{"compound": "tetragonal ordered AlSb0.5P0.5", "space_group": "P-4m2", "method": "DFT (PBE)", "Voigt–Reuss–Hill shear modulus [GPa]": 36.51, "aggregate Young's modulus Y (VRH) [GPa]": 91.77, "maximum zone-centre vibrational frequency of the computational cell [cm-1]": 372.7, "excess enthalpy over a mechanical mixture of F-43m AlSb and F-43m AlP [meV atom⁻¹]": 74.38, "ν (Hill average)": 0.257, "polycrystalline P-wave velocity [km s⁻¹]": 5.714}
{"compound": "cubic GaHfNi2", "space_group": "Fm-3m", "method": "PET-OMAD-S (machine-learned potential)", "Voigt–Reuss–Hill shear modulus [GPa]": 35.95, "aggregate Young's modulus Y (VRH) [GPa]": 100.4, "second-order elastic constant C11 [GPa]": 196.7, "second-order elastic constant C12 [GPa]": 144.5, "second-order elastic constant C44 [GPa]": 44.53, "ν (Hill average)": 0.397}
{"compound": "2H-AlN", "system": "under biaxial strain of +1% in the (0001) plane", "method": "DFT (PBEsol)", "Voigt–Reuss–Hill shear modulus [GPa]": 117.8, "aggregate Young's modulus Y (VRH) [GPa]": 292.9, "second-order elastic constant C11 [GPa]": 362.5, "second-order elastic constant C12 [GPa]": 123.2, "second-order elastic constant C13 [GPa]": 103.8, "measured": "unstrained AlN (P63mc): shear modulus = 131 GPa (ceramic, average over several tests, plate impact tests), Young's modulus = 310 GPa (ceramic, 99.8% purity), C11 = 410 GPa; unstrained AlN (hexagonal, P63mc): C12 = 140 GPa (single crystal, extracted by fitting measured SAW data, surface acoustic wave velocities); unstrained AlN (wurtzite, P63mc): C13 = 99 GPa (298 K)"}
{"compound": "trigonal C2MoNZr2", "space_group": "P3m1", "method": "PET-OMAD-S (machine-learned potential)", "Voigt–Reuss–Hill shear modulus [GPa]": 147.5, "aggregate Young's modulus Y (VRH) [GPa]": 371.1, "second-order elastic constant C11 [GPa]": 442.1, "second-order elastic constant C12 [GPa]": 153.8, "second-order elastic constant C13 [GPa]": 175.3, "second-order elastic constant C33 [GPa]": 410.6}
{"compound": "cubic Mg2Si", "system": "ε_[001] = +3%, uniaxial", "method": "DFT (PBEsol)", "Voigt–Reuss–Hill shear modulus [GPa]": 44.77, "aggregate Young's modulus Y (VRH) [GPa]": 104.2, "E_strained − E_unstrained [meV atom⁻¹]": 6.371, "tension-positive uniaxial stress [GPa]": 3.207, "ν (Hill average)": 0.164, "polycrystalline P-wave velocity [km s⁻¹]": 7.510, "measured": "unstrained Mg2Si (Fm-3m): shear modulus = 47.6 GPa (Voigt average from measured stiffnesses), Poisson's ratio = 0.18; unstrained Mg2Si (antifluorite, Fm-3m): Young's modulus = 120 GPa"}
{"compound": "cubic ordered Ba0.25Ca0.75S", "space_group": "Pm-3m", "method": "PET-OMAD-S (machine-learned potential)", "Voigt–Reuss–Hill shear modulus [GPa]": 34.02, "aggregate Young's modulus Y (VRH) [GPa]": 84.61, "maximum zone-centre vibrational frequency of the computational cell [cm-1]": 283.3, "excess enthalpy over a mechanical mixture of Fm-3m CaS and Fm-3m BaS [meV atom⁻¹]": 111.1, "ν (Hill average)": 0.243, "polycrystalline P-wave velocity [km s⁻¹]": 5.632}
{"compound": "monoclinic ordered Sc0.25Al0.75N", "space_group": "Cm", "method": "PET-OMAD-S (machine-learned potential)", "Voigt–Reuss–Hill shear modulus [GPa]": 77.70, "aggregate Young's modulus Y (VRH) [GPa]": 203.1, "maximum zone-centre vibrational frequency of the computational cell [cm-1]": 729.7, "ν (Hill average)": 0.307, "polycrystalline P-wave velocity [km s⁻¹]": 9.151, "transverse wave speed cT in a polycrystalline solid [km s⁻¹]": 4.830}
{"compound": "zinc-blende ZnS", "space_group": "F-43m", "system": "+1% biaxial strain in the (001) plane", "method": "DFT (PBEsol)", "Voigt–Reuss–Hill shear modulus [GPa]": 34.53, "aggregate Young's modulus Y (VRH) [GPa]": 90.19, "E_strained − E_unstrained [meV atom⁻¹]": 0.751, "ν (Hill average)": 0.306, "polycrystalline P-wave velocity [km s⁻¹]": 5.428, "measured": "unstrained ZnS (F-43m): shear modulus = 30.9 GPa (isotropic average of measured elastic constants), Young's modulus = 87.6 GPa; unstrained ZnS (sphalerite, F-43m): Poisson's ratio = 0.29 (CVD material); unstrained ZnS (β, F-43m): longitudinal speed of sound = 5.51 km/s"}